* Al3Ga2InSb6 (No. 156), +2% biaxial strain parallel to (11-20), zero out-of-plane strain: r²SCAN mean distance to the nearest neighbour 2.715 Å, shortest distance from Ga to its first shell of neighbours 2.702 Å, longest distance from Ga to its first shell of neighbours 2.733 Å
* MgLi2Br4 (No. 65), +0.75% [100]/[001] shear strain: rVV10 energy relative to the unstrained cell 0.044 meV/atom, shear stress 0.080 GPa
* CaZn3O4 (P-4m2): r²SCAN volume 13 Å³ per atom
* NiHfSi2 (No. 129): HSE bulk modulus 146 GPa
* NbLaO4 (No. 88), ε_[001] = +1.5%, uniaxial: r²SCAN volume 14 Å³ per atom [experiment: unstrained NbLaO4 (C2/c): volume = 13.85 Å³/atom (diffraction)]
* Cd6Se5S (No. 157): PET-OMat-S+D3(BJ) (machine-learned potential) volume 28 Å³ per atom
* Hg2Pb3Se3Te2 (No. 8): PET-OMat-S (machine-learned potential) shear modulus (Hill average) 10.77 GPa, Young's modulus (Hill average) 27.47 GPa, Poisson's ratio (Hill average) 0.275, longitudinal speed of sound in a polycrystal 2.102 km/s, transverse speed of sound in a polycrystal 1.170 km/s, elastic Debye temperature 122.2 K
* Y4MgSe7 (No. 8), +3% strain along [010], no Poisson relaxation: r²SCAN long-wavelength refractive index (mean over directions) 2.661
* CaInAuAl (Cmc21): HSEsol computed band gap 0.0 eV
* SnK2Br4 (No. 12): TPSS hole mass (harmonic mean over directions) 0.965 m_e
* ordered Ge0.5Si2.5N4 (No. 216), +1.6% strain along [111], no Poisson relaxation: r²SCAN mean distance to the nearest neighbour 1.840 Å, shortest distance from Ge to its first shell of neighbours 1.851 Å, longest distance from Ge to its first shell of neighbours 1.870 Å
* ordered Cs2S0.5Se0.5 (No. 166): PET-OMAD-S (machine-learned potential) lowest optical phonon at the zone centre (negative if imaginary) 26.57 cm⁻¹
* GaZr2P (No. 63): r²SCAN (remark: without LO-TO splitting) top optical phonon 399 cm⁻¹
* Sc4N2O3 (No. 12): r²SCAN lowest optical phonon at the zone centre (negative if imaginary) 148.8 cm⁻¹, mean electronic relative permittivity 5.399, long-wavelength refractive index (mean over directions) 2.324
* SnCu2AgAu2 (No. 115): HSE volume 20 Å³ per atom
* Pt2TaS3TeSe2 (No. 8): r²SCAN+D3(BJ) density 8.174 g/cm³, mean distance to the nearest neighbour 2.440 Å, lattice constant a 13.27 Å, lattice constant b 3.566 Å, lattice constant c 8.535 Å, β of the conventional cell 106.5 °
* MnTa (No. 221): PET-OMAD-S (machine-learned potential) longitudinal speed of sound in a polycrystal 5.107 km/s, transverse speed of sound in a polycrystal 2.656 km/s, elastic Debye temperature 368.9 K
* InCdIr4Sr4Si2 (No. 107): PET-MAD-S 1.6 (machine-learned potential) transverse speed of sound in a polycrystal 2.174 km/s, elastic Debye temperature 245.5 K
* CaAs2O6 (No. 162): GGA-PBEsol computed band gap 3.4 eV
* Ca2Ba2As2O (No. 139): GGA-PBEsol energy of formation -1.8 eV per atom
* Pt3Nb (No. 123): optB88-vdW lowest optical phonon at the zone centre (negative if imaginary) 76.10 cm⁻¹
* La2O3 (No. 62): r²SCAN+D3(BJ)-ATM mean electronic relative permittivity 4.719, long-wavelength refractive index (mean over directions) 2.172 [experiment: La2O3 (P-3m1): electronic permittivity = 4 (from refractive index squared), refractive index = 2.03 (at 589 nm)]
* half-Heusler SnIrNb: DD-r²SCANH computed smallest direct gap 1.599 eV
* ordered Sr2.5Ca0.5GeO (No. 139): r²SCAN computed band gap 0.0 eV